DFT results

Within GW (G0W0 from r2SCAN), AlGeTe (R-3m) (start: r²SCAN) is found to have a calculated energy gap of 1.25 eV.
Within DD-r2SCANH with spin-orbit coupling, TaVO5 (Pnma) is found to have a calculated energy gap of 4.38 eV.
Within r²SCAN, As4Ba2CuFePdZn (Pccm) is found to have a calculated energy gap of 0.00 eV.
Within r²SCAN, O3Ru (P42/m) is found to have a calculated energy gap of 0.95 eV.
Within HSE, AsErPd (F-43m) (remark: 4f levels left out) is found to have a calculated energy gap of 0.53 eV.
Within HSEsol, Na2O6Sr2 (C2/m) is found to have a calculated energy gap of 4.51 eV.
Within PBE0, Al3O6Sc (Pna21) is found to have a calculated energy gap of 7.73 eV.
Within r2SCAN+rVV10, CsTaO3 (C2/m) is found to have a calculated energy gap of 4.00 eV.
Mg3Mn3O16V4 (R32) was studied in r2SCAN+U, where its calculated energy gap equals 2.15 eV.
Within r²SCAN, I2IrLa2 (Amm2) (no spin) is found to have a calculated energy gap of 0.00 eV.
Within HSE, MgCdS2 (I-42d) is found to have a calculated energy gap of 3.27 eV.
Within HSE, double perovskite Ba2O6SbSc is found to have a calculated energy gap of 5.35 eV. In the lab, it shows a band gap of 4.2 eV (powder, diffuse reflectance).
Al15AuO40Ti8 (Pm) was studied in HSE, where its calculated energy gap equals 3.24 eV.
Within HSE, Tb2CdTe4 (Fd-3m) (remark: 4f levels left out) is found to have a calculated energy gap of 0.57 eV.
Within HSE, Ag2I3Rb (Pnma) is found to have a calculated energy gap of 3.25 eV.
Within r²SCAN, Hf2OsTa (Fm-3m) is found to have a calculated energy gap of 0.00 eV.
Within HSE, Ag2Ca6SnTe3 (C2/m) is found to have a calculated energy gap of 0.23 eV.
Within r²SCAN, HgIn2S6Sn (I41/amd) is found to have a calculated energy gap of 1.30 eV.
Within HSE, Cs27Ga11Te10 (P3) is found to have a calculated energy gap of 1.05 eV.
O2Te (Pnma) was studied in r²SCAN, where its calculated energy gap equals 3.49 eV. Experimentally, O2Te (amorphous) has an optical gap of 3.79 eV (bulk glass).
O24Sn5V6 (R3) was studied in HSE, where its calculated energy gap equals 3.93 eV.
Al3CsSb2Te2 (I-4m2) was studied in HSE06+D3, where its calculated energy gap equals 1.78 eV.
CsK4SbTe (P4/mmm) was studied in HSE06+D3, where its calculated energy gap equals 1.35 eV.
Within HSE, BiNbO6Zn (P-421m) is found to have a calculated energy gap of 1.58 eV.
chalcopyrite As2MgSn was studied in G0W0 with spin-orbit coupling, where its calculated energy gap equals 1.42 eV.
Within HSE, Cu15TaNb4S20 (P-42m) is found to have a calculated energy gap of 2.65 eV.
Within r2SCAN+rVV10, CsHf4N5O (R-3m) is found to have a calculated energy gap of 2.41 eV.
ordered Mg0.25Zn0.75 (P63/mmc) was studied in HSE, where its calculated energy gap equals 0.00 eV.
C3In11N15 (P31m) was studied in HSE, where its calculated energy gap equals 1.24 eV.
Within DD-RSH-CAM with spin-orbit coupling, Ba8O15 (P4/nmm) is found to have a calculated energy gap of 4.28 eV.
CaGeN2 (I-42d) was studied in DD-r2SCANH with spin-orbit coupling, where its calculated energy gap equals 4.67 eV.
Within DD-r2SCANH with spin-orbit coupling, ordered BaGe1.5Si0.5O5 (P21) is found to have a calculated energy gap of 7.39 eV.